Simulation summary

Mg₂SiO₄ in I4̄2d, at 3 GPa
functional: LDA
V/N: 10.3 Å^3/atom
experiment: Mg2SiO4 (Pnma) at ambient pressure: volume 10.37 Å³/atom (diffraction)

AgPt₂Ga in I4/mmm
functional: PET-OMat-S (machine-learned potential)
remark: without LO-TO splitting
highest optical phonon frequency at Γ: 193 cm^-1

Ba₂SnNbO₆ in Fm3̄m, on the lattice of Ba2SnBiO6
functional: HSE
calculated band gap E_g: 0.00 eV

Ta₄RuCo in I422
functional: HSE
calculated band gap E_g: 0.00 eV

Sb2GeO5 in Cmc21
functional: r²SCAN
formation enthalpy: -1.50 eV atom⁻¹

NbPSe in Immm
functional: r²SCAN
lowest ω_opt(Γ) (< 0 if imaginary): 147.2 cm^-1

Y2LuRu2In in I4/mmm
functional: r²SCAN+SOC
electronic DOS in a window of about ±0.4 eV centered on the Fermi energy: 0.473 states/eV per atom
enthalpy of mixing ΔH_mix from the P4/mmm end members Y₃Ru₂In and Lu₃Ru₂In: 10.56 meV per atom

TaRu₃Al₂ in P4/mmm
functional: MS-B86bl
electronic DOS in a window of about ±0.2 eV centered on the Fermi energy: 0.366 states/eV per atom

Ag2P2O7 in C2/m
functional: GGA-PBEsol
electronic DOS in a window of about ±0.4 eV centered on the Fermi energy: 0.304 states/eV per atom

CrFe₂Pd₂ in I4/mmm, at 4.5 GPa
functional: PBEsol+SOC
remark: doubtful: the result may owe much to the strain of another method's geometry
electronic DOS in a window of about ±0.2 eV centered on the Fermi energy: 1.057 states/eV per atom
maximum site-projected spin moment: 2.467 Bohr magnetons

Pd₅In in P6̄2m
functional: HSE
calculated band gap E_g: 0.00 eV

PdAu₂In in I4̄m2
functional: GGA-PBEsol
electronic DOS in a window of about ±0.2 eV centered on the Fermi energy: 0.391 states/eV per atom
average Fermi velocity: 8.631 10⁵ m/s
arithmetic mean of the Voigt and Reuss shear moduli: 27.32 GPa
Young's modulus (Voigt–Reuss–Hill average): 77.41 GPa
ΔE (vs. P4/mmm phase): 9.82 meV per atom
ν_H: 0.417